DFT results

BaRh2GaAs in I4mm was studied in optB88-vdW, where its volume equals 21.9 Å³ per atom.

cubic Li<sub>2</sub>O in Fm-3m, #225 (-1.5% biaxial strain in the (110) plane) was studied in PET-OMat-S (machine-learned potential), where its volume equals 8.1 Å³ per atom. Experiment gives unstrained Li2O (Fm-3m) a volume of 8.18 Å³/atom (diffraction).

Within PBEsol, tetragonal Au<sub>2</sub>CaO<sub>4</sub> in I4<sub>1</sub>/a, #88 is found to have a volume of 12.8 Å³ per atom. Measurements on it find a volume of 12.86 Å³/atom (diffraction).

Within HSE06, Ruddlesden-Popper Fe<sub>2</sub>Sr<sub>3</sub>O<sub>6</sub> (remark: not the ground state) is found to have a volume of 13.9 Å³ per atom.

Within optB88-vdW, orthorhombic AlB<sub>2</sub>N<sub>3</sub> in Cmc2<sub>1</sub>, #36 is found to have a volume of 7.4 Å³ per atom.

tetragonal Cu<sub>2</sub>MgGeTe<sub>4</sub> in I-42m, #121 (at 8 GPa) was studied in HISS, where its volume equals 25.2 Å³ per atom.

orthorhombic Co<sub>2</sub>V<sub>3</sub>Zr in Fmm2, #42 was studied in PBEsol, where its volume equals 13.5 Å³ per atom.

Within PBEsol, RbInBr6 in P1 is found to have a volume of 39.1 Å³ per atom.

Within MACE-MPA-0 (machine-learned potential), spinel SnZn<sub>2</sub>O<sub>4</sub> is found to have a volume of 12.0 Å³ per atom.

cubic ordered Mg<sub>0.875</sub>Zn<sub>0.125</sub> in Fm-3m, #225 was studied in LDA, where its volume equals 20.5 Å³ per atom.

double perovskite TaScBa<sub>2</sub>O<sub>6</sub> in Fm-3m, #225 was studied in r2SCAN+D3(BJ)-ATM, where its volume equals 13.9 Å³ per atom.

monoclinic Au<sub>2</sub>InSb in Pm, #6 was studied in r²SCAN, where its volume equals 22.1 Å³ per atom.

MoAl in P4/mmm was studied in rMS-RPBEl, where its volume equals 15.3 Å³ per atom.

Within WC, ZrTe in P-6m2 (+1.5% uniaxial strain along [11-20]) is found to have a volume of 24.0 Å³ per atom. Experimentally, unstrained ZrTe (P-6m2) has a volume of 23.68 Å³/atom (diffraction).

Within PBEsol, rhombohedral ordered InAs<sub>0.75</sub>Sb<sub>0.25</sub> in R3m, #160 is found to have a volume of 29.8 Å³ per atom.

tetragonal Al<sub>2</sub>W<sub>2</sub>Nb<sub>3</sub>Ti in I4mm, #107 was studied in PBEsol, where its volume equals 16.4 Å³ per atom.

monoclinic InNi<sub>2</sub>F<sub>8</sub> in C2/m, #12 was studied in r2SCAN+rVV10 (remark: not the ground state), where its volume equals 12.0 Å³ per atom.

Within SevenNet-0 (machine-learned potential), orthorhombic Ca<sub>2</sub>NaKI<sub>2</sub>Br<sub>4</sub> in Amm2, #38 is found to have a volume of 35.2 Å³ per atom.

tetragonal ZnAgAu<sub>2</sub> in P4mm, #99 was studied in AM05, where its volume equals 16.0 Å³ per atom.

tetragonal CuLiO in I4/mmm, #139 was studied in r²SCAN, where its volume equals 11.2 Å³ per atom. Measurements on it find a volume of 11.50 Å³/atom (diffraction).

Within HISS, tetragonal IrRuZrSi<sub>2</sub> in I-4m2, #119 is found to have a volume of 15.2 Å³ per atom.

Within LDA, YTaC2 in R-3m is found to have a volume of 12.6 Å³ per atom.

trigonal TiSi<sub>2</sub>C<sub>3</sub> in P3m1, #156 (-0.5% biaxial strain in the (10-10) plane) was studied in rSCAN, where its volume equals 11.1 Å³ per atom.

Within PBE0-1/3, orthorhombic Al<sub>2</sub>MgO<sub>4</sub> in Cmcm, #63 is found to have a volume of 8.4 Å³ per atom. In the lab, Al2MgO4 (Fd-3m) shows a volume of 9.87 Å³/atom (diffraction).

PtS in P42/mmc (-1% uniaxial strain along [100]) was studied in rev-vdW-DF2, where its volume equals 18.8 Å³ per atom. In experiments on unstrained PtS (P42/mmc), the volume is 18.36 Å³/atom (diffraction).

trigonal Al<sub>3</sub>GaAsP<sub>3</sub> in P3m1, #156 was studied in PBEsol, where its volume equals 21.0 Å³ per atom.

ilmenite-type MgGeO3 in R-3 (-1% uniaxial strain along [0001]) was studied in rigid-ion Morse (force field), where its volume equals 9.9 Å³ per atom. Experimentally, unstrained MgGeO3 (R-3) has a volume of 9.67 Å³/atom (diffraction).

tetragonal IrTaV<sub>2</sub> in P4<sub>2</sub>/mmc, #131 was studied in r2SCAN+rVV10+SOC, where its volume equals 14.7 Å³ per atom.

Within SCAN, PtAu2 in I4/mmm is found to have a volume of 16.3 Å³ per atom.

trigonal WVSi<sub>2</sub>C<sub>4</sub> in P3m1, #156 was studied in MS-PBEl, where its volume equals 11.2 Å³ per atom.

Within r²SCAN, FrKF2 in R-3m (-2.4% biaxial strain in the (0001) plane) is found to have a volume of 23.2 Å³ per atom.

Within MS-PBEl, tetragonal Rh<sub>3</sub>Sb in I4/mmm, #139 is found to have a volume of 15.0 Å³ per atom.